When Ga2CrSc (P4/mmm) is calculated with SCAN (remark: not the ground state), the theoretical bandgap energy is 0.00 eV.
When Li4MoCrO8 (Amm2) (-2.4% uniaxial strain along [010], other dimensions held) is calculated with GGA-PBEsol, the theoretical bandgap energy is 2.65 eV.
We ran GGA-PBEsol on InAl2GaAs3Sb (Cm) (Cm order with 46% unlike pairs) (remark: doubtful: it relaxed to a cell whose proportions differ from the given one's by over 8%) and found that its theoretical bandgap energy is 0.19 eV.
When GaB5N6 (P-62m) (biaxially strained by -2.4% in the (11-20) plane) is calculated with HSE06@PBE, the theoretical bandgap energy is 5.17 eV.
When ZnPbSSe (P3m1) is calculated with HSE06@PBE (remark: doubtful: the step to a band edge, which was taken from another method's bands, may not hold here), the theoretical bandgap energy is 0.55 eV.
When a two-dimensional (2D) nanosheet of CeOTe is calculated with HSEsol, the theoretical bandgap energy is 0.00 eV.
When TaBiBa2O6 (Pmm2) (biaxially strained by +1.5% in the (001) plane) is calculated with GGA-PBE, the theoretical bandgap energy is 2.04 eV. Experiment gives TaBiBa2O6 (R-3) a band gap of 3.2 eV (film, 40 nm, optical absorption).
We ran PBE0@PBE on alpha-quartz SiO2 and found that its theoretical bandgap energy is 8.30 eV. As measured, it has an optical gap of 8.5 eV (the onset of absorption, not the exciton's peak, at 80 K, by optical absorption, on a single crystal).